Computed values

DFT (r2SCAN) gives LiTcO4 (#216) an atomic volume of 25 Å³/atom.

DFT (r2SCAN) gives CuPN2 (I-42d) an atomic volume of 10 Å³/atom.

vdW-DF-cx gives Bi4GeS7 (#11) an atomic volume of 24 Å³/atom.

DFT (r2SCAN) predicts that Ti2MnFe2Si (#63) has an atomic volume of 13 Å³/atom.

r2SCAN+rVV10 gives Na2MgSnSe4 (P4/nbm) an atomic volume of 24 Å³/atom.

DFT (r2SCAN) gives W3GaSi5 (#5) an atomic volume of 14 Å³/atom.

DFT (r2SCAN) gives P3N3F6 (#62) an atomic volume of 15 Å³/atom. In experiments on it, the volume is 15.39 Å³/atom (diffraction).

DFT (r2SCAN) gives Ag4SiO4 (#86) an atomic volume of 15 Å³/atom. In experiments on it, the volume is 14.75 Å³/atom (diffraction).

r2SCAN+rVV10 predicts that MoSeS (P3m1) has an atomic volume of 19 Å³/atom.

r2SCANh predicts that Mg11BeSi12As24 (#1) has an atomic volume of 23 Å³/atom.

HSE06+D3 gives BiMg2Sb3I4 (#160) an atomic volume of 33 Å³/atom.

r2SCAN0 predicts that stishovite (SiO2) (#136) has an atomic volume of 8 Å³/atom. When it is measured, the volume is 7.75 Å³/atom (diffraction).

r2SCAN+rVV10 predicts that Cs2GeCl4 (#12) has an atomic volume of 34 Å³/atom.

DFT (r2SCAN) predicts that ScMo2N4 (#58) has an atomic volume of 11 Å³/atom.

hybrid DFT (HSE06) gives LiScIrSb (#216) an atomic volume of 16 Å³/atom.

DFT (r2SCAN) predicts that Cs2InGaF6 (#1) has an atomic volume of 21 Å³/atom.

r2SCAN+rVV10 gives Sr2B2N3I (P21) an atomic volume of 21 Å³/atom.

HSE06+D3 predicts that CsNaLiCuTe2 (#115) has an atomic volume of 26 Å³/atom.

r2SCAN+U predicts that VO2 (I4/m) has an atomic volume of 12 Å³/atom. When VO2 (P21/c) is measured, the volume is 9.84 Å³/atom (diffraction).

DFT (r2SCAN) gives VAlB3 (#164) an atomic volume of 10 Å³/atom.

hybrid DFT (HSE06) predicts that beta-NbO(PO4) (#14) has an atomic volume of 14 Å³/atom. In experiments on it, the volume is 14.10 Å³/atom (diffraction).

DFT (r2SCAN) predicts that TiV4W8Hg2 (#14) has an atomic volume of 16 Å³/atom.

hybrid DFT (HSE06) gives MgZnSi2P4 (#82) an atomic volume of 20 Å³/atom.

DFT (r2SCAN) gives Y2S3 (Fddd) (no spin) an atomic volume of 26 Å³/atom. When Y2S3 (P21/m) is measured, the volume is 23.57 Å³/atom (293 K, diffraction).